Calculated properties

r2SCAN+D3(BJ) predicts that InAsS2 (R-3m) has a density of states within about 0.2 eV of the Fermi level of 0.192 states/eV per atom and a mean Fermi velocity of 7.928 10⁵ m/s.
MACE-MPA-0+D3(BJ) (machine-learned potential) gives Bi₂Sb₄SeTe₈ (Cm, monoclinic) (biaxially strained by +3.6% in the (001) plane) an energy relative to the unstrained cell of 12.03 meV/atom and a mean in-plane stress, positive in tension of 1.617 GPa.
r2SCAN predicts that MgZrTe2 (P63/mmc) (at 2 GPa) has a computed band gap of 0.37 eV.
HSE06 gives TlRb₂Cl₅ (I4mm, tetragonal) an onset of strong absorption (10 per μm) of 4.170 eV, a reflectance at 589 nm of 6.536 %, a refractive index at 589 nm of 1.687, an extinction coefficient at 589 nm of 0.000, a refractive index at 193 nm of 2.076 and an extinction coefficient at 193 nm of 0.700.
HSE06 gives ordered Zn₀.₅Hg₀.₅S₀.₅Se₀.₅ (P3m1, trigonal) (biaxially strained by -3% in the (101̄0) plane) a mean electron mass of 0.11 electron masses.
MVS gives AuPbF₅ (P1̄, triclinic) (remark: doubtful) a hole mass (harmonic mean over directions) of 0.453 m_e.
PBEsol predicts that NiRhMo₂ (P4/mmm, tetragonal) (remark: without LO-TO splitting) has a top optical phonon of 226 cm⁻¹.
rev-vdW-DF2 gives Sn₃Se₄Te₂ (P3m1, trigonal) (in the unit cell of Mo₃Se₄Te₂) a density of states within about 0.2 eV of the Fermi level of 0.657 states/eV per atom.
MACE-MPA-0 (machine-learned potential) gives Ni4TiSi3 (Cmm2) a volume of 11.9 Å³ per atom.
rVV10 gives Kr (Fm3̄m, cubic) a shear modulus (Hill average) of 2.69 GPa, a Young's modulus (Hill average) of 6.91 GPa, an elastic constant C11 of 7.34 GPa, an elastic constant C12 of 4.40 GPa and an elastic constant C44 of 4.02 GPa.
MACE-MPA-0 (machine-learned potential) gives Al₃Zr₂Hf₂ (P6/mmm, hexagonal) (biaxially strained by -1% in the (0001) plane) an energy relative to the unstrained cell of 2.598 meV/atom and a mean in-plane stress, positive in tension of -2.156 GPa.
HSE06 gives PdOsSc₂ (P4/mmm, tetragonal) a volume of 17.1 Å³ per atom.
PBEsol predicts that β-Li₃PO₄ (ε_[100] = -3%, uniaxial) has a lattice constant a of 5.914 Å, a lattice constant b of 5.285 Å, a lattice constant c of 4.874 Å, a density of 2.524 g/cm³, a mean distance to the nearest neighbour of 1.689 Å and a shortest distance from P to its first shell of neighbours of 1.550 Å. In experiments on Li3PO4 (Pmn21), a = 6.13, c = 4.87 Å (powder X-ray diffraction, on the paper's own axes). In experiments on unstrained Li3PO4 (lithiophosphate, Pmn21), the density is 2.46 g/cm³ (measured specific gravity).
PBEsol predicts that In₄N₂AsSb (P4̄m2, tetragonal) (ε_[100] = +1%, uniaxial) has a density of states within about 0.2 eV of the Fermi level of 0.259 states/eV per atom, an energy relative to the unstrained cell of 0.465 meV/atom and a uniaxial stress, positive in tension of 0.738 GPa.
HSE06 gives ordered Mn₈Sn₀.₅Ge₀.₅ (C2/m, monoclinic) (+3.6% [010] uniaxial strain, lateral dimensions fixed) (remark: doubtful: the average over energy may be far from the value at the Fermi level itself, and can even change the other way) a density of states within about 0.4 eV of the Fermi level of 0.525 states/eV per atom.
r2SCAN0 gives Pd₂ZrO₆ (P3̄1m, trigonal) a computed band gap of 3.88 eV.
r2SCAN predicts that CoRuZrSi2 (F222) has a density of 7.073 g/cm³, a mean distance to the nearest neighbour of 2.395 Å, a lattice constant a of 5.486 Å, a lattice constant b of 9.532 Å, a lattice constant c of 16.56 Å and a mean distance from the Ru site to its 8 nearest neighbours of 2.536 Å.
RPA@r2SCAN gives TlI-type SnS an energy of formation of -0.55 eV per atom. Measurements on SnS (Pnma) find a formation enthalpy of -100.4 kJ/mol, or -0.5203 eV/atom (298 K, marked uncertain).
r2SCAN gives IrRuNb₂O₈ (Imm2, orthorhombic) a net moment of 0.08 μB per atom.
r2SCAN gives Sc2LiCu2 (I4/mmm) a density of states within about 0.2 eV of the Fermi level of 0.427 states/eV per atom, a shear modulus (Hill average) of 32.06 GPa, a Young's modulus (Hill average) of 80.54 GPa, an elastic constant C11 of 96.67 GPa, an elastic constant C12 of 48.55 GPa and an elastic constant C13 of 39.57 GPa.
PBEsol gives calcite-type FeBO3 (R-3c) (-2% uniaxial strain along [0001]) a volume of 8.7 Å³ per atom. Measurements on unstrained FeBO3 (R-3c) find a volume of 8.95 Å³/atom (diffraction).
r2SCAN+D3(BJ) gives C₂H₄P₄ (Cc, monoclinic) (under 3 GPa pressure) a hole mass (harmonic mean over directions) of 1.108 m_e.
rev-vdW-DF2 predicts that AlTaSi (P3₁12, trigonal) has a density of states within about 0.2 eV of the Fermi level of 0.435 states/eV per atom.
MACE-MPA-0 (machine-learned potential) gives BiSmLaO₂ (P4/mmm, tetragonal) a volume of 22.9 Å³ per atom.